Simulation summary

formula, space group, case, expt., method, remark, result
CGe4Si4Sn, "R3m, #160", -, -, r²SCAN, -, lattice parameter a 3.848 Å; unit-cell edge length c 47.68 Å; density 4.348 g/cm³; mean nearest-neighbour distance 2.283 Å
Sn3Si3P8, P-6, at 0.5 GPa, -, GGA-PBEsol, -, theoretical band-gap energy 0.0 eV
NbS2, -, ultrathin sheet, -, GGA-PBEsol, -, WF 6.1 eV
AsCd3Sb, "Cmme, #67", at a pressure of 4.5 GPa, -, GGA-PBEsol, -, longest Cd bond length in the first coordination shell 3.674 Å; (V − V0)/V0 -10.46 %
AlNO4, P3121, -, -, SevenNet-0 (machine-learned potential), -, C44 44.93 GPa; Voigt-Reuss-Hill Poisson ratio ν_VRH 0.261; isotropic aggregate VP 6.227 km s⁻¹; S-wave velocity of the polycrystalline material 3.543 km s⁻¹; ΘD (elastic) 534.9 K
MoN3Ti2, "I4/mmm, #139", at a pressure of 16 GPa, -, LAK, -, V/N 10 Å3/atom
SnMgO2, P4mm, -, -, HSE06@PBE, -, theoretical band-gap energy 2.3 eV
HfO6Pb2Ti, "P4mm, #99", -, -, MS2, doubtful: it includes the strain energy of another functional's geometry, total-energy difference E − E_Imm2 -4.66 meV/atom
CsF6FeHg, "Imma, #74", -, -, PBE+U, -, largest single-site spin moment (m_max) 4.410 Bohr magnetons
Co3FeMnNi3, "P4mm, #99", +2.25% (001) biaxial strain, -, GGA-PBEsol, -, magnetic moment per atom 1.4 μB/atom
SrCaHf2O6, I-42m, -, -, optB88-vdW, doubtful: it includes the strain energy of another functional's geometry, E_f -3.7 eV atom⁻¹
In4GaAlAs6, Cm, on the lattice of In4GaAlP6, -, GGA-PBEsol, -, mean nearest-neighbour distance 2.459 Å; average As-site bond length (4 nearest neighbors) 2.485 Å
Hg5Se2Te3, "Cm, #8", -, -, Stillinger-Weber (force field), -, V/N 31 Å3/atom
NiCo3, Pm-3m, -, -, PET-OMat-S (machine-learned potential), -, K0 178 GPa
Al3NSb2, P3m1, -, -, GGA-PBEsol, -, electronic DOS in a window of about ±0.4 eV centered on the Fermi energy 0.135 states/eV per atom
cubic MoC, Fm-3m, -, -, AM05, -, V/N 10 Å3/atom
BaSi, "Cmcm, #63", at a pressure of 1 GPa, BaSi (Cmcm) at ambient pressure: volume = 30.97 Å³/atom (diffraction), GGA-PBE, -, V/N 31 Å3/atom
Si6TaTiV, "P2, #3", -1% (001) biaxial strain, -, r²SCAN, -, V/N 13 Å3/atom
BaSrTi2O6, Fm-3m, -, -, GGA-PBE, -, V/N 13 Å3/atom
Ba2O6SnZr, "P4/mmm, #123", -, -, rigid-ion Morse (force field), -, Voigt–Reuss–Hill shear modulus 97.83 GPa; VRH Young's modulus 245.3 GPa; C11 293.0 GPa; C12 112.7 GPa; C13 89.97 GPa; C33 324.4 GPa
BaCaZr2O6, Pm, -, -, MACE-MPA-0 (machine-learned potential), doubtful, lowest zone-center optical phonon frequency (negative if imaginary) 76.71 1/cm
Cl4Gd2S, "C2/c, #15", -, -, PBE+U, -, E_f -2.6 eV atom⁻¹
full-Heusler NiRh2Sn, -, -, "a = 6.136 Å (L2_1 Heusler, 293 K)", GGA-PBE, -, density 10.70 g/cm³; mean nearest-neighbour distance 2.683 Å; lattice parameter a 6.196 Å; average Ni-site bond length (8 nearest neighbors) 2.683 Å
Ga4S2SeTe, "P3m1, #156", -2.4% (0001) biaxial strain, -, PBE+D3(BJ), -, lattice parameter a 3.686 Å; unit-cell edge length c 15.97 Å; density 4.855 g/cm³; mean nearest-neighbour distance 2.431 Å; shortest S–X distance (X in the first shell) 2.376 Å; longest S bond length in the first coordination shell 2.378 Å
O6SnSrTi2, "P4/mmm, #123", at a pressure of 3 GPa, -, GGA-PBEsol, -, V/N 12 Å3/atom
C2SiTi, "P3m1, #156", "under biaxial strain of +2% in the (0001) plane, other dimensions fixed", -, GGA-PBEsol, -, "lowest zone-center optical phonon frequency (negative if imaginary) 107.7 1/cm; orientationally averaged electronic relative permittivity εr,∞ 12.80; isotropically averaged refractive index n(λ → ∞) 3.578"
hcp Cd, -, -, -, GGA-PBE, -, electronic DOS in a window of about ±0.2 eV centered on the Fermi energy 0.307 states/eV per atom; Fermi-surface average of vF 11.66 10⁵ m/s
CNTi2, "P4/mmm, #123", uniaxial [100] strain of +1.6%, -, PET-MAD-S 1.6 (machine-learned potential), without LO-TO splitting, highest-frequency Γ mode without LO–TO splitting 578 1/cm
GeO7SiY2, "Cm, #8", uniaxial [010] strain of -3%, -, r²SCAN, doubtful, hole effective mass mh* harmonically averaged over directions 2.511 m_0
GeO12Si4Sn, "C2, #5", -, -, GGA-PBEsol, -, lattice parameter a 8.880 Å; unit cell dimension b 4.904 Å; unit-cell edge length c 11.23 Å; density 3.366 g/cm³; mean nearest-neighbour distance 1.652 Å; angle between the a and c axes of the conventional cell 90.57 °
GaSbSe2Te, -, "ultrathin sheet, in-plane strain: +0.5%, biaxial", -, GGA-PBEsol, doubtful, electron affinity 4.4 eV
monoclinic O2Zr, "P21/c, #14", -, -, GGA-PBEsol, doubtful, hole effective mass mh* harmonically averaged over directions 2.646 m_0